According to GW (G₀W₀@PBE), wurtzite indium(III) phosphide (#186) (external pressure of 1.5 GPa) has a computed minimum direct band gap of 1.224 eV. Experiment gives InP (P63mc) a band gap of 1.42 eV (nanostructure, 300 K, photoluminescence). According to HSE06 hybrid DFT, AlLaO₆PbTi (#131) (under biaxial strain of -3% in the (001) plane) has a computed minimum direct band gap of 3.465 eV. According to HSE06@PBE, K₂NbO₆Ta (#123) has a computed minimum direct band gap of 3.866 eV. At the HSE06 hybrid DFT level, Pb2SnTiS6 (Amm2) shows a computed minimum direct band gap of 2.265 eV.